| Crystal | Space group | Functional | Volume [Å³ per atom] | experiment |
|---|---|---|---|---|
| Y3ScO6 | Ia-3, #206 | DFT-HSE06 | 14.1 | - |
| K2Sn2O3 | C2/m, #12 | r2SCAN+rVV10 | 20.4 | K2Sn2O3 (R-3m): volume 21.28 Å³/atom (diffraction) |
| ZnAl2SnP4 | I-4, #82 | SCAN | 21.4 | - |
| Zr5CuHg4 | P4/n, #85 | DFT-r2SCAN | 21.1 | - |
| FeCo7 | Fm-3m | DFT-r2SCAN | 11.0 | - |
| CaSi2O5 | P-1 | DFT-r2SCAN | 10.3 | CaSi2O5 (C2/c): volume 10.00 Å³/atom (diffraction) |
| CaYAlO4 | I4mm, #107 | DFT-r2SCAN | 11.2 | - |
| CsLi11TaSb3S16 | P-1, #2 | r2SCAN+rVV10 | 23.5 | - |